DFT results

Q: What does rev-vdW-DF2 give for Ge2SbAuO5 [P3m1, #156]?
A: The volume per atom is 15.5 Å³ per atom.

Q: What does DFT-HSE06 give for Ba2TiVO6 [P4/mmm, #123] (+3% uniaxial strain along [001])?
A: The maximum local spin moment is 1.097 Bohr magnetons.

Q: What does DFT-r2SCAN give for TaNb2AsO10 [Pm, #6]?
A: The hole effective mass mh* harmonically averaged over directions is 1.718 m_0.

Q: What does MACE-MPA-0 (machine-learned potential) give for NbWTi2O8 [Pm, #6]?
A: The volume per atom is 11.7 Å³ per atom.

In the lab, YTaO4 (P2/c) shows a band gap of 5.1 eV (powder, absorption edge and luminescence excitation).
Task: estimate the DFT-HSE06 result for yttrium tantalate [Cmmm, #65].
Answer: calculated band gap Eg 4.25 eV

Task: estimate the DFT-PBE result for Ti3Sn [Pm-3m, #221] (+0.75% uniaxial strain along [001]).
Answer: DOS near EF (about ±0.2 eV) 1.425 states/eV per atom, Fermi velocity averaged over the Fermi surface 1.832 10⁵ m/s, E_strain 0.100 meV atom⁻¹ and uniaxial stress (tension positive) 0.242 GPa

Experimentally, SiO2 (amorphous, fused quartz glass) has a density of 2.2 g/cm³ (293 K).
Q: What does DFT-PBE give for silicon dioxide [C2, #5]?
A: The lattice parameter along the a axis is 7.664 Å, the cell length b is 12.06 Å, the cell parameter along the c axis is 4.960 Å, the density ρ is 1.903 g/cm³, the avg. NN distance rNN is 1.628 Å and the lattice angle β of the conventional cell is 113.7 deg.

Task: estimate the PBEsol0 result for ordered Sn0.5Ge0.5S [Pmn21, #31] (at 8 GPa).
Answer: calculated Eg^dir 1.911 eV

Task: estimate the DFT-PBE result for rock-salt titanium monocarbide [Fm-3m, #225].
Answer: DOS near EF (about ±0.2 eV) 0.151 states/eV per atom, Fermi velocity averaged over the Fermi surface 5.674 10⁵ m/s, free-carrier plasma energy averaged over all directions 3.582 eV and ρ0λ averaged over transport directions 23.53 10⁻¹⁶ Ω m²

Experimentally, unstrained MnI2 (P-3m1) has a density of 5 g/cm³.
Task: estimate the rev-vdW-DF2 result for MnI2 [C2/m] (-0.8% uniaxial strain along [010]).
Answer: lattice parameter along the a axis 7.129 Å, cell length b 4.052 Å, cell parameter along the c axis 6.755 Å, density ρ 5.255 g/cm³, avg. NN distance rNN 2.870 Å and minimum distance from Mn to its nearest neighbors 2.870 Å

Q: What does DFT-PBEsol give for WMo2N3 [C2/m, #12]?
A: The lattice parameter along the a axis is 14.71 Å, the cell length b is 2.826 Å, the cell parameter along the c axis is 5.676 Å, the density ρ is 11.76 g/cm³, the avg. NN distance rNN is 2.155 Å and the lattice angle β of the conventional cell is 90.03 deg.

Q: What does DFT-PBE give for SrZnTe2 [P3m1, #156] (at 0.5 GPa)?
A: The calculated Eg^dir is 0.835 eV.

Task: estimate the DFT-PBE result for LiTlSnP2 [P-4m2].
Answer: lattice parameter along the a axis 4.260 Å, cell parameter along the c axis 7.569 Å, density ρ 4.739 g/cm³ and avg. NN distance rNN 2.705 Å

Q: What does DFT-r2SCAN give for α-scandium?
A: The DOS near EF (about ±0.2 eV) is 1.931 states/eV per atom and the Fermi velocity averaged over the Fermi surface is 2.363 10⁵ m/s.

Experimentally, MgS (Fm-3m) has a highest zone-centre phonon of 240 cm⁻¹ (infrared spectroscopy).
Q: What does DFT-PBEsol give for zinc-blende magnesium sulphide (remark: without LO-TO splitting)?
A: The highest Γ-point phonon frequency is 334 cm-1.

Q: What does PET-OMat-S+D3(BJ) (machine-learned potential) give for Sn4S7Se [Cm] (+2% uniaxial strain along [001])?
A: The volume per atom is 23.2 Å³ per atom.

Task: estimate the DFT-PBEsol result for Pb4ZrO6 [R-3c, #167].
Answer: volume per atom 16.2 Å³ per atom

Task: estimate the DFT-PBE result for LaZn2AlAs [P4/nmm, #129].
Answer: enthalpy of formation -0.46 eV atom⁻¹

When ScNi2 (Fd-3m) is measured, the volume is 13.72 Å³/atom (diffraction).
Q: What does DFT-PBE give for C15 ScNi2?
A: The volume per atom is 13.8 Å³ per atom.

Q: What does DFT (LDA) give for AlBN2 [C2/m, #12] (at 4.5 GPa)?
A: The calculated Eg^dir is 2.749 eV.

Q: What does EAM (force field) give for Fe2PtNi [Pmmm, #47]?
A: The bulk modulus B is 167 GPa.

Q: What does DFT-r2SCAN give for Hf3CN2 [P2/m, #10] (+1% biaxial strain in the (100) plane)?
A: The calculated band gap Eg is 0.00 eV.

Task: estimate the DFT-PBEsol result for spinel manganese gallate (+3% uniaxial strain along [110], other dimensions held) (remark: doubtful).
Answer: hole effective mass mh* harmonically averaged over directions 3.591 m_0

Task: estimate the DFT-r2SCAN result for TiWC [P3m1, #156].
Answer: DOS near EF (about ±0.2 eV) 0.250 states/eV per atom and Fermi velocity averaged over the Fermi surface 2.349 10⁵ m/s